Simulation summary

| formula | space group | case | expt. | theory | remark | result |
|---|---|---|---|---|---|---|
| Ta2Nb2AsP3 | C2, #5 | uniaxial strain ∥ [010]: -2% | - | GGA-PBEsol | - | first-shell P bond distance (max.) 2.553 Å; mean strain normal to the load axis 0.514 % |
| MnCl2 (manganous chloride) | P-3m1, #164 | - | - | rVV10 | not the ground state | mean atomic volume 22.8 Å³ per atom |
| ZrSi2CGe2 | P3m1 | - | - | PET-OMAD-S (machine-learned potential) | - | formation energy 0.10 eV atom⁻¹ |
| HfTaNb2C4 | Cmmm, #65 | - | - | r²SCAN | - | formation energy -0.85 eV atom⁻¹ |
| LaScO3 (lanthanum scandium oxide) | P3m1, #156 | - | LaScO3 (Pnma): band gap = 6.0 eV (onset of optical conductivity) | HSE03 | - | computed lowest direct bandgap 5.152 eV |
| Eu3Ni7B2 | P-6m2, #187 | - | - | PBE+U | - | unit-cell parameter a 5.288 Å; cell length c 7.284 Å |
| TaMoS4 | P-6m2, #187 | - | - | r2SCAN+rVV10 | - | density of states within about 0.2 eV of the Fermi energy 0.373 states/eV per atom |
| LaBiAl2O6 | R32, #155 | (0001) in-plane biaxial strain of -4.5% | - | HSE06@PBE | - | computed bandgap energy 4.04 eV |
| ThPt2Ge2 | P4/nmm, #129 | (001) in-plane biaxial strain of +1% | - | r²SCAN | - | unit-cell parameter a 4.432 Å; cell length c 9.780 Å; theoretical density 13.27 g/cc; average nearest-neighbor distance ⟨d_NN⟩ 2.647 Å; smallest first-neighbour distance of platinum 2.454 Å; first-shell Pt bond distance (max.) 2.557 Å |
| Ta3Nb2C5 | C2/m, #12 | (001) in-plane biaxial strain of -1.2% | - | GGA-PBE | - | mean atomic volume 11.1 Å³ per atom |
| ZnF2 (zinc(II) fluoride) | Fm-3m, #225 | P = 2.5 GPa | ZnF2 (tetragonal, P42/mnm) at ambient pressure: density = 4.84 g/cm³ | GGA-PBEsol | - | theoretical density 5.628 g/cc; average nearest-neighbor distance ⟨d_NN⟩ 2.148 Å; shortest interatomic distance involving Zn 2.148 Å |
| Cd3HgS2Se2 | Cm, #8 | - | - | GLLB-SC | - | effective mass of electrons 0.09 m_e |
| CoNi3Si8 | C2/m | -0.5% uniaxial strain along [010] | - | GGA-PBEsol | - | first-shell Ni bond distance (max.) 2.343 Å; mean strain normal to the load axis 0.146 % |
| CuAlI4 | - | two-dimensional crystal, isotropic in-plane strain of +1% | - | GGA-PBE | without LO-TO splitting | highest-frequency Γ mode without LO–TO splitting 285 cm⁻¹ |
| Zn6S5Se | P-4m2 | +4.5% uniaxial strain along [110], other dimensions held | - | GGA-PBEsol | - | E(ε) − E(0) 12.52 meV/atom; uniaxial stress σ (positive in tension) 4.442 GPa |
| SnZnPF | P4/mmm, #123 | - | - | r²SCAN | - | density of states within about 0.2 eV of the Fermi energy 0.361 states/eV per atom; Voigt–Reuss–Hill shear modulus 22.13 GPa; VRH Young's modulus 58.31 GPa; elastic constant C11 57.59 GPa; elastic constant C12 33.15 GPa; elastic constant C13 40.85 GPa |
| SiTi | I-4m2 | - | - | PET-OMAD-S (machine-learned potential) | - | mean atomic volume 15.5 Å³ per atom |
| Cs2Mg3N2Se | P6/mmm | - | - | MACE-MPA-0 (machine-learned potential) | - | bulk modulus 23 GPa |
| 1T-tantalum(IV) selenide | P-3m1, #164 | (0001) in-plane biaxial strain of -4.5% | - | LDA | - | density of states within about 0.2 eV of the Fermi energy 0.455 states/eV per atom; average band velocity magnitude at E_F 6.522 10⁵ m/s; E(ε) − E(0) 50.24 meV/atom; avg. in-plane stress (+ = tension) -9.273 GPa |
| IrPt2NiSi2 | R-3m, #166 | - | - | LDA | - | mean atomic volume 14.5 Å³ per atom |
| TaVN | P4/nmm, #129 | - | - | r²SCAN | - | mean atomic volume 11.6 Å³ per atom |
| HgPSe2 | R-3m, #166 | P = 0.5 GPa | - | PBE+D3 | - | computed bandgap energy 0.00 eV |
| Zn4InScO7 | P63/mmc, #194 | - | - | SevenNet-0 (machine-learned potential) | - | lowest zone-centre optic mode frequency (negative when imaginary) 25.82 cm⁻¹ |
| Ca5Ga2As6 | Pbam | - | a = 11.357, b = 13.224, c = 4.138 Å (diffraction, on the paper's own axes), density = 4.11 g/cm³ (orthorhombic, directly measured) | r²SCAN | - | unit-cell parameter a 11.39 Å; cell length b 13.18 Å; cell length c 4.154 Å; theoretical density 4.205 g/cc; average nearest-neighbor distance ⟨d_NN⟩ 2.687 Å; smallest first-neighbour distance of gallium 2.472 Å |